Calculated properties

crystal; space group; system; observed; theory; remark; result
wurtzite AlN in which Ca replaces 4.17% of the cations and O replaces 4.17% of the anions; -; no applied stress, one SQS realization with cell contents Al₄₆Ca₂N₄₆O₂; -; r2SCAN meta-GGA; not checked against measurements; "lattice constant a 3.133 Å; lattice constant c 4.998 Å"
cation-deficient wurtzite AlN with 4.17% of cation sites vacant to compensate Ge on 12.5% of cation sites; -; no applied stress, one SQS realization with cell contents Al₄₀Ge₆N₄₈; -; DFT-LDA; not checked against measurements; "lattice constant a 3.097 Å; lattice constant c 4.959 Å"
zb-AlN:Zn,Hf with Zn on 12.5% and Hf on 12.5% of cation sites; -; no applied stress, one SQS realization with cell contents Al₃₆Zn₆Hf₆N₄₈; -; DFT (PBEsol); not checked against measurements; lattice constant a 4.468 Å
polar Pca2₁ phase of ZrO₂ with 6.25 cat.% Cd and compensating vacancies on 3.12% of O sites; -; no applied stress, one SQS realization with cell contents Zr₃₀Cd₂O₆₂; -; r²SCAN+rVV10; not checked against measurements; "lattice constant a 5.271 Å; lattice constant b 5.058 Å; lattice constant c 5.121 Å"
zinc blende GaN with Zn on 25% of the cation sites and Si on 25% of the cation sites; -; stress-free, one quasi-random Ga24Zn12Si12N48 cell; -; DFT (PBEsol); not checked against measurements; lattice constant a 4.430 Å
Ga₀.₇₅Sc₀.₂₅N (wurtzite), B content 2.08% of cation sites; -; no applied stress, one SQS realization with cell contents Ga₃₅Sc₁₂BN₄₈; -; HSE06 hybrid DFT; not checked against measurements; "lattice constant a 3.262 Å; lattice constant c 5.172 Å"
rutile TiO2 with 1 Zr for Ti in 8 formula units; -; (101) film clamped to the lattice of RuO2, space group P-1, the ideal rutile cell's axes; -; r²SCAN+rVV10; "not checked against measurements; for one orientation of the dopants"; "lattice constant a 4.628 Å; lattice constant b 4.466 Å; lattice constant c 3.008 Å; volume per formula unit 31.07 Å³; largest deviation of a cell angle from 90° 1.8 degrees"
a (100) superlattice of rutile TiO2 and SiO2; -; 1 and 3 cation planes in turn, stress-free, space group P2/m, the ideal rutile cell's axes; -; DFT (PBEsol); not checked against measurements; "lattice constant a 4.334 Å; lattice constant b 4.295 Å; lattice constant c 2.732 Å; volume per formula unit 25.42 Å³; largest deviation of a cell angle from 90° 0.1 degrees"
polar Pca2₁ phase of Hf₀.₅Zr₀.₅O₂ with 3.12 cat.% Mg and compensating vacancies on 1.56% of O sites; -; (111) thin film under -3% biaxial strain, one quasirandom Zr₁₆Hf₁₅MgO₆₃ supercell; -; DFT-LDA; not checked against measurements; "lattice constant a 5.121 Å; lattice constant b 4.957 Å; lattice constant c 4.981 Å"
Sc-substituted AlN in the zinc blende structure, with a Sc cation site fraction of 4.17%; -; no applied stress, one SQS realization with cell contents Al₄₆Sc₂N₄₈; -; r2SCAN meta-GGA; -; lattice constant a 4.392 Å
wurtzite AlN with B on 16.7% of the cation sites; -; (0001) film at 0% biaxial strain, one quasi-random Al40B8N48 cell; -; DFT-LDA; not checked against measurements; "lattice constant a 3.002 Å; lattice constant c 4.811 Å"
oxygen-deficient Al-doped rutile TiO₂ (2 Ti-site Al and 1 O vacancy in 16 f.u.); -; lowest arrangement found, (100) film at -1% biaxial strain, space group Cm, the ideal rutile cell's axes; -; r²SCAN+rVV10; "not checked against measurements; the rutile cell can't hold a distortion that may lower it"; "lattice constant a 4.625 Å; lattice constant b 4.523 Å; lattice constant c 2.911 Å; volume per formula unit 30.44 Å³; largest deviation of a cell angle from 90° 1.1 degrees"
L12 Pd₃Sc; -; -; a = 3.982 Å (diffraction); RPBE; -; lattice constant a 4.0452 Å
In-substituted AlN in the zinc blende structure, with an In cation site fraction of 8.33%; -; no applied stress, one SQS realization with cell contents Al₄₄In₄N₄₈; -; DFT-LDA; not checked against measurements; lattice constant a 4.390 Å
anatase SnO2; -; stress-free, space group I41/amd, the ideal anatase cell's axes a ≤ b; -; r²SCAN+rVV10; -; "lattice constant a 3.995 Å; lattice constant b 3.995 Å; lattice constant c 10.173 Å; volume per formula unit 40.58 Å³"
In₃Pd₂; P3̄m1; -; a = 4.52, c = 5.49 Å (D5_13); RPBE; -; "lattice constant a 4.6746 Å; lattice constant c 5.6483 Å"
8-formula-unit anatase TiO₂ cell containing 1 Be_Ti and 2 F_O; -; most stable configuration found, fully relaxed cell, P1 symmetry, ideal anatase axes with a ≤ b; -; DFT-LDA; not checked against measurements; "lattice constant a 3.706 Å; lattice constant b 3.781 Å; lattice constant c 9.395 Å; volume per formula unit 32.91 Å³; largest deviation of a cell angle from 90° 0.6 degrees"
r-TiO₂ (rutile phase); -; (101) film at -1% biaxial strain, space group P21/c, the ideal rutile cell's axes; -; DFT-LDA; not checked against measurements; "lattice constant a 4.531 Å; lattice constant b 4.506 Å; lattice constant c 2.926 Å; volume per formula unit 29.87 Å³; largest deviation of a cell angle from 90° 0.9 degrees"
cubic rocksalt (B1) AlN with zinc and zirconium substituting 16.7% and 16.7% of the cations, respectively; -; no applied stress, one SQS realization with cell contents Al₃₂Zn₈Zr₈N₄₈; -; r²SCAN+rVV10; not checked against measurements; lattice constant a 4.211 Å
polar o-HfO₂ with 6.25% of the cations replaced by Al, placed by filling adjacent cation planes normal to its b axis in turn, and 1.56% of the O sites vacant for compensation; -; Hf₃₀Al₂O₆₃ periodic cell, no epitaxial constraint, relaxed lattice; -; DFT-LDA; not checked against measurements; "lattice constant a 5.176 Å; lattice constant b 4.966 Å; lattice constant c 4.999 Å"
wurtzite GaN with Sb on 4.17% of the cation sites; -; stress-free, one quasi-random Ga46Sb2N48 cell; -; r2SCAN meta-GGA; not checked against measurements; "lattice constant a 3.201 Å; lattice constant c 5.233 Å"
layered hexagonal (held flat) Al0.75Sc0.25N with Zn on 18.8% of the cation sites and compensating vacancies on 6.25% of the N sites; -; stress-free, one quasi-random Al27Sc12Zn9N45 cell; -; r2SCAN meta-GGA; not checked against measurements; "lattice constant a 3.444 Å; lattice constant c 4.289 Å"
perovskite SrSnO3; -; (001) film at -2% biaxial strain, space group P21/m, pseudocubic axes a ≤ b; -; DFT (PBEsol); not checked against measurements; "lattice constant a 3.963 Å; lattice constant b 3.963 Å; lattice constant c 4.116 Å; volume per formula unit 64.66 Å³; mean bond angle at the anions that join octahedra 155.5 degrees; largest deviation of a cell angle from 90° 0.1 degrees"
h-BN-like GaN with 8.33% Dy substitution on the cation sublattice, layers constrained to be planar; -; no applied stress, one SQS realization with cell contents Ga₄₄Dy₄N₄₈; -; DFT (PBEsol); not checked against measurements; "lattice constant a 3.371 Å; lattice constant c 4.716 Å"
orthorhombic Pca2_1 Hf₀.₅Zr₀.₅O₂ doped with Ge on 3.12% of the cation sites, with uncompensated vacancies on 3.12% of the O sites; -; no applied stress, one SQS realization with cell contents Zr₁₆Hf₁₅GeO₆₂; -; DFT-LDA; not checked against measurements; "lattice constant a 5.204 Å; lattice constant b 4.990 Å; lattice constant c 5.023 Å"
CrB-type tantalum monoboride; -; cell edges c, a, b in order of increasing length; a = 3.28, b = 8.67, c = 3.15 Å (polycrystal, X-ray diffraction, on the paper's own axes); RPBE; -; "lattice constant a 3.308 Å; lattice constant b 8.759 Å; lattice constant c 3.179 Å"
wurtzite AlN; -; (0001) film at -2% biaxial strain; -; DFT-LDA; not checked against measurements; "lattice constant a 3.027 Å; lattice constant c 5.001 Å"
rutile TiO2 with 4 Ce for Ti in 8 formula units; -; one quasi-random cell, stress-free, space group P1, the ideal rutile cell's axes a ≤ b; -; r²SCAN+rVV10; "not checked against measurements; the rutile cell is partly reconstructed"; "lattice constant a 4.814 Å; lattice constant b 4.832 Å; lattice constant c 3.345 Å; volume per formula unit 38.67 Å³; largest deviation of a cell angle from 90° 6.0 degrees"
zinc blende GaN; -; at the equilibrium lattice parameters; -; r²SCAN+rVV10; -; lattice constant a 4.489 Å
wurtzite GaN with Y on 41.7% of the cation sites; -; stress-free, one quasi-random Ga28Y20N48 cell; -; r2SCAN meta-GGA; not checked against measurements; "lattice constant a 3.466 Å; lattice constant c 5.341 Å"
(Ca + Ta)-doped rutile TiO₂ (16-f.u. cell, Ti sites substituted with 1 Ca and 2 Ta); -; energetically most favorable arrangement found, stress-free (P1), referred to the ideal rutile cell with a ≤ b; -; DFT (PBEsol); "not checked against measurements; the rutile cell can't hold a distortion that may lower it"; "lattice constant a 4.642 Å; lattice constant b 4.643 Å; lattice constant c 2.994 Å; volume per formula unit 32.27 Å³; largest deviation of a cell angle from 90° 0.4 degrees"
a (001) superlattice of rutile TiO2 and SiO2; -; 3 and 1 cation planes in turn, stress-free, space group Amm2, the ideal rutile cell's axes a ≤ b; -; DFT (PBEsol); not checked against measurements; "lattice constant a 4.490 Å; lattice constant b 4.490 Å; lattice constant c 2.893 Å; volume per formula unit 29.16 Å³; largest deviation of a cell angle from 90° 0.3 degrees"